Computed values

| Crystal | Symmetry | Case | Method | Remark | Result | experiment |
|---|---|---|---|---|---|---|
| Al<sub>4</sub>Cu<sub>3</sub>Ag<sub>3</sub>La<sub>2</sub> | Amm2 | - | DFT (PBE) | - | density of states within about 0.4 eV of the Fermi energy 0.456 states/eV per atom | - |
| AuBSi | P6<sub>3</sub>/mmc | - | MACE-MPA-0 (machine-learned potential) | doubtful: it relaxed to a cell whose proportions differ from the given one's by over 8% | V/N 14 Å^3/atom | - |
| MoSSe | - | sheet, biaxial strain ε<sub>∥</sub> = +2% | rSCAN | - | calculated smallest direct gap 1.430 eV | - |
| Ti<sub>3</sub>ZrSi<sub>2</sub>Ge<sub>2</sub> | Pmm2 | - | DFT (PBEsol) | - | density of states within about 0.2 eV of the Fermi energy 0.482 states/eV per atom | - |
| rock-salt GeC | Fm-3m | +1.5% biaxial strain in the (001) plane | DFT (PBEsol) | - | V/N 10 Å^3/atom | - |
| In2AlGaSe6 | R3 | - | MACE-MPA-0 (machine-learned potential) | - | c<sub>11</sub> 72.87 GPa; c<sub>12</sub> 67.69 GPa; c<sub>13</sub> 26.51 GPa; c<sub>33</sub> 63.68 GPa; c<sub>44</sub> -6.69 GPa | - |
| zinc-blende SiC | - | +2% equibiaxial strain in (111) | DFT (PBE) | - | V/N 11 Å^3/atom | unstrained SiC (F-43m): volume = 10.35 Å³/atom (diffraction) |
| ZrHfSe<sub>4</sub> | Cmmm | under 4 GPa | AM05 | - | density of states within about 0.2 eV of the Fermi energy 0.086 states/eV per atom | - |
| barium monoferrite (Fe<sub>2</sub>BaS<sub>4</sub>) | - | +2.4% equibiaxial strain in (001) | r2SCAN meta-GGA | - | net magnetic moment μ 0.0 Bohr magnetons per atom | - |
| GeSi<sub>2</sub> | Imm2 | under 2 GPa | DFT (PBEsol) | without LO-TO splitting | highest-frequency Γ mode without LO–TO splitting 492 cm^-1 | - |
| ZnAl2S2Se2 | Cmm2 | - | SevenNet-0+D3(BJ) (machine-learned potential) | without LO-TO splitting | highest-frequency Γ mode without LO–TO splitting 410 cm^-1 | - |
| HfCrCuSe<sub>4</sub> | P2/m | - | SCAN | - | V/N 20 Å^3/atom | - |
| MoW<sub>3</sub>Se<sub>7</sub>Te | P3m1 | ε_[1-100] = +1%, uniaxial | rev-vdW-DF2 | - | E<sub>strained</sub> − E<sub>unstrained</sub> 0.968 meV atom⁻¹; uniaxial stress (tension positive) 1.639 GPa | - |
| InSc<sub>5</sub>N<sub>6</sub> | Cmmm | +1.5% equibiaxial strain in (100) | DFT (PBE) | - | V/N 12 Å^3/atom | - |
| In<sub>6</sub>N<sub>5</sub>P | Cm | - | GFN1-xTB (tight binding) | - | lowest optical phonon frequency at Γ (imaginary shown as negative) 44.74 cm^-1 | - |
| Cd<sub>2</sub>Rh | P4/mmm | -0.8% equibiaxial strain in (001) | DFT (PBEsol) | - | relative change in the (001) interplanar spacing 0.732 % | - |
| GaAlN2 | R3m | R3m order with 12% unlike pairs | DFT (PBEsol) | - | formation enthalpy -1.0 eV per atom | - |
| hexagonal BN | - | -1.2% equibiaxial strain in (0001) | r²SCAN+rVV10 | - | V/N 9 Å^3/atom | unstrained BN (P63/mmc): volume = 9.04 Å³/atom (diffraction) |
| Sn<sub>2</sub>CuCo | P-3m1 | -2.4% equibiaxial strain in (11-20) | PET-OMat-S (machine-learned potential) | - | V/N 18 Å^3/atom | - |
| AlTi<sub>6</sub>SiC<sub>4</sub> | P-6m2 | +2% equibiaxial strain in (0001) | DFT (PBE) | doubtful: the average over energy may be far from the value at the Fermi level itself, and can even change the other way | density of states within about 0.4 eV of the Fermi energy 0.318 states/eV per atom | - |
| Sb<sub>2</sub>Te<sub>3</sub> | R-3m | under 4.5 GPa | SevenNet-0+D3(BJ) (machine-learned potential) | - | V/N 29 Å^3/atom | Sb2Te3 (R-3m) at ambient pressure: volume = 31.24 Å³/atom (diffraction) |
| MgCsCl<sub>3</sub> | R-3m | - | DFT (PBE) | - | effective mass of electrons 0.42 m₀ | - |
| RuCo11 | Pmm2 | - | MACE-MPA-0 (machine-learned potential) | - | V/N 11 Å^3/atom | - |
| MoNbN<sub>2</sub> | P-3m1 | -3% [0001] uniaxial strain, lateral dimensions fixed | PET-OMat-S (machine-learned potential) | - | E<sub>strained</sub> − E<sub>unstrained</sub> 21.10 meV atom⁻¹; uniaxial stress (tension positive) -21.98 GPa | - |
| Bi<sub>3</sub>Sn<sub>2</sub>Ag<sub>3</sub>Au<sub>7</sub> | P3m1 | under 4.5 GPa | optB88-vdW | - | density of states within about 0.4 eV of the Fermi energy 0.340 states/eV per atom | - |
| PdCo<sub>2</sub> | P-3m1 | ε_[0001] = -1.5%, uniaxial | DFT (PBEsol) | - | density of states within about 0.2 eV of the Fermi energy 0.886 states/eV per atom; ⟨v<sub>F</sub>⟩ 3.639 10⁵ m/s; spin polarisation in the vicinity of the Fermi level -63.60 %; largest local spin magnetic moment μ<sub>spin</sub> 1.789 μ_B | - |
| HgMgF<sub>3</sub> | Pm-3m | - | DFT (PBE) | - | density of states within about 0.2 eV of the Fermi energy 0.454 states/eV per atom | - |
| Ti<sub>2</sub>Zr<sub>3</sub>Pb<sub>5</sub>O<sub>15</sub> | Cm | - | PET-OMAD-S (machine-learned potential) | - | V/N 14 Å^3/atom | - |
| TiNbSi4 | F222 | +0.75% uniaxial strain along [001] | SevenNet-l3i5 (machine-learned potential) | - | V/N 15 Å^3/atom | - |
| Rb<sub>3</sub>As<sub>5</sub>O<sub>9</sub> | P31m | cell parameters taken from Cs<sub>3</sub>As<sub>5</sub>O<sub>9</sub> | DFT (PBE) | - | calculated energy gap 3.1 eV | - |
| Al<sub>2</sub>Li<sub>3</sub>Sb<sub>2</sub> | C2/m | - | SevenNet-0 (machine-learned potential) | doubtful: it relaxed to a cell whose proportions differ from the given one's by over 8%; without LO-TO splitting | highest-frequency Γ mode without LO–TO splitting 385 cm^-1 | - |
| SnGeO<sub>4</sub> | Cmmm | ε_[010] = -1.2%, uniaxial | PBE+D3 | without LO-TO splitting | highest-frequency Γ mode without LO–TO splitting 754 cm^-1 | - |